First-principles data

| Crystal | Symmetry | System | expt. | Theory | Remark | Result |
|---|---|---|---|---|---|---|
| demicheleite-(I) (bismuth sulfide iodide) | - | lattice parameters and atomic positions from r2SCAN+rVV10 | smallest direct gap = 1.63 eV (room-temperature photoluminescence peak) | G0W0@r2SCAN | - | calculated least direct gap 2.74 eV |
| CsCl-type cesium iodide | Pm-3m | - | refractive index = 1.7 (approximate) | DFT-PBEsol | of the electrons alone, at long wavelengths | refractive index 1.87; birefringence 0.000 |
| Cu2MgSiS4 | Pmn21 | on the r2SCAN structure | band gap = 3.2 eV (powder, UV/Vis/NIR diffuse reflectance) | DD-RSH-CAM with spin-orbit coupling | - | calculated band gap 3.82 eV |
| GdRh | Pm-3m | - | a = 3.44 Å (CsCl type) | vdW-DF2 | - | lattice constant a 3.559 Å |
| FeSi-type PtAl | - | - | - | PBE0 | - | volume 14.5 Å³ per atom |
| LBO (lithium triborate) | - | - | volume = 9.09 Å³/atom (98 K, diffraction) | BLYP | - | volume 9.4 Å³ per atom |
| Heusler Mn2VGa | Fm-3m | - | saturation moment per atom = 0.45 μB (polycrystal, 5 K, SQUID VSM magnetisation) | r2SCAN+D3 | - | net magnetic moment 1.09 μB per atom |
| Pb₇Bi₄Se₁₃ | C2/m | - | band gap = 0.23 eV (diffuse reflectance) | DFT-PBEsol | - | calculated least direct gap 0.41 eV |
| rhombohedral perovskite cesium germanium trichloride | - | - | - | revTPSS | - | calculated band gap 2.30 eV |
| Th3P4-type La₃Se₄ | - | - | a = 9.048 Å (Th3P4 type) | BEEF-vdW | - | lattice constant a 9.165 Å |
| spinel zinc thiochromite | Fd-3m | - | - | r2SCAN0 | - | calculated band gap 2.72 eV |
| CsCuZrS3 | Cmcm | on the r2SCAN structure | band gap = 1.42 eV (diffuse reflectance) | r2SCANh | - | calculated band gap 1.46 eV |
| sodium bromate (NaBrO₃) | P2₁3 | - | shear modulus = 16.68 GPa (cubic, single crystal, 298 K, Hill average of single-crystal constants, adiabatic, ultrasonic pulse), Poisson's ratio = 0.263 (cubic, single crystal, 300 K, Hill average of single-crystal constants, adiabatic, ultrasonic pulse), C11 = 55.7 GPa (single crystal, 298 K, ultrasonic), C12 = 19.1 GPa (cubic, single crystal, 298 K) | DFT-HSE06 | - | isotropic shear modulus 16.8 GPa; isotropic Young's modulus 41.9 GPa; isotropic Poisson's ratio 0.243; elastic constant C11 51.2 GPa; elastic constant C12 15.1 GPa; elastic constant C13 15.1 GPa |
| LiCrGe2O6 | P21/c | - | volume = 10.79 Å³/atom (295 K, diffraction) | vdW-DF3-opt2 | - | volume 10.9 Å³ per atom |
| inverse spinel magnesium ferrite | Imma | - | - | AM05 | - | calculated band gap 0.00 eV |
| dicalcium germanide (Ca₂Ge) | Pnma | structure from r2SCAN relaxation | - | G0W0@r2SCAN | - | calculated band gap 1.05 eV |